PtPd5As (#123), biaxially strained by +0.75% in the (001) plane by DFT (r2SCAN) → a-axis length 3.989 Å, c-axis lattice parameter 6.947 Å, crystal density 12.05 g/cm^3, avg. NN distance r_NN 2.579 Å, shortest As–neighbor distance in the first coordination shell 2.482 Å, d_max from As to its first coordination shell 2.482 Å
C16H28N2S2Zn (#5) by BEEF-vdW → effective mass of electrons 4.48 m₀
MoP2 (Cmc21), -1.5% uniaxial strain along [100] by DFT (r2SCAN) → volume per atom 14.6 Å³ per atom
cesium hexafluoroosmate(V) (#166), uniaxial strain ∥ [1-100]: +0.5% by SevenNet-l3i5 (machine-learned potential) → strain energy E_s 0.041 meV per atom, axial stress under uniaxial loading (tensile positive) 0.132 GPa
Ti2Pd2GaSb (#40) by hybrid DFT (HSE06) → computed band-gap energy 0.89 eV
C10H4Cl2N4Se4 (#14) by PET-OMat-S+D3(BJ) (machine-learned potential) (remark: doubtful: it relaxed to a cell whose proportions differ from the given one's by over 8%) → volume per atom 14.3 Å³ per atom
TiZr2Rh4Zn (R-3m) by DFT (LDA) (remark: doubtful: it includes the strain energy of another functional's geometry) → formation energy -0.76 eV atom⁻¹
LiNbO3-type magnesium titanate, uniaxial strain ∥ [1-100]: +2.25% by DFT (r2SCAN) → computed band-gap energy 3.85 eV; vs measured: unstrained MgTiO3 (geikielite, R-3): band gap = 3.7 eV
Sc4AuAg2Cd (#166) by PET-OMAD-S (machine-learned potential) (remark: without LO-TO splitting) → ω_max(Γ) 214 cm^-1
C8H2F4Se4 (#12), at 4.5 GPa by rVV10 → computed band-gap energy 1.02 eV
RbGaHf2O6 (#123) by MACE-MPA-0 (machine-learned potential) → elastic constant C44 51.86 GPa, Voigt-Reuss-Hill Poisson ratio ν_VRH 0.270, aggregate compressional wave velocity V_P 5.933 km s⁻¹, transverse wave speed c_T in a polycrystalline solid 3.331 km s⁻¹, θ_D^el 449.1 K
thallium(I) selenide (#164) by DFT (r2SCAN) → volume per atom 33.3 Å³ per atom
LaY3Ge2Mo2O16 (#5) by SCAN → computed min. direct gap 2.584 eV
Nb3WCN2 (#44) by PET-OMAD-S (machine-learned potential) → bulk modulus B 288 GPa
zinc sulfide (#186), uniaxial strain ∥ [11-20]: -1.2% by Stillinger-Weber (force field) → volume per atom 19.7 Å³ per atom; vs measured: unstrained ZnS (8-layer polytype, P63mc): volume = 19.71 Å³/atom (diffraction)
Ba2OTe (#129) by rSCAN → median photon energy hν for optical transitions 5.801 eV
CoCu3Al (#107) by EAM (force field) (remark: without LO-TO splitting) → ω_max(Γ) 273 cm^-1
Ni3CuAl6 (#156), +2.25% shear deformation between [1-100] and [0001] by EAM (force field) → strain energy E_s 0.468 meV per atom, σ_shear 0.415 GPa
FeRh4In5 (#123), at the lattice parameters of FeCo4In5 by DFT-PBEsol (remark: doubtful) → total magnetic moment per atom 0.01 Bohr magnetons per atom
V2W4C3N3 (#156) by DFT-PBEsol → volume per atom 9.7 Å³ per atom
Rb2MoWCl12 (R-3m), +3% biaxial strain in the (0001) plane by DFT-PBEsol → total magnetic moment per atom 0.12 Bohr magnetons per atom
Ir3Co4Rh (#99) by HLE17 → total magnetic moment per atom 1.15 Bohr magnetons per atom
InAl3N2P2 (#156) by PET-OMat-S (machine-learned potential) → elastic constant C44 41.71 GPa, Voigt-Reuss-Hill Poisson ratio ν_VRH 0.294, Vickers hardness H_V from an empirical formula 6.876 GPa, aggregate compressional wave velocity V_P 6.557 km s⁻¹, transverse wave speed c_T in a polycrystalline solid 3.541 km s⁻¹, θ_D^el 463.8 K
beta-Cr2N (P-31m), +3% uniaxial strain along [1-100] by DFT-PBEsol → computed band-gap energy 0.00 eV; vs measured: unstrained Cr2N (P-31m): band gap = 0 eV (metallic, no gap)
ZrTiMoO6 (#8) by DFT (r2SCAN) → crystal density 5.739 g/cm^3, avg. NN distance r_NN 2.009 Å, a-axis length 15.20 Å, lattice parameter b 3.242 Å, c-axis lattice parameter 4.022 Å, conventional unit cell angle β 104.9 degrees
ScCuGa2 (#63) by DFT (r2SCAN) → volume per atom 15.9 Å³ per atom
C4F4S3 (P-1) by r2SCAN+D3(BJ) (remark: without LO-TO splitting) → ω_max(Γ) 1531 cm^-1
Ni4Sn (R-3m) by PET-OMat-S (machine-learned potential) → volume per atom 13.4 Å³ per atom
C15 PuAl2 by DFT (LDA) (remark: not the ground state) → spin polarization near E_F 74.68 %, max. atomic spin moment m_s 4.949 μB
LiVIrAl (#216) by hybrid DFT (HSE06) → effective mass of electrons 0.58 m₀
UIrSb (#216) by BEEF-vdW → formation energy -0.48 eV atom⁻¹
Bi4Zr3O12 (I4/mmm) by HSE06+D3(BJ) → computed min. direct gap 2.707 eV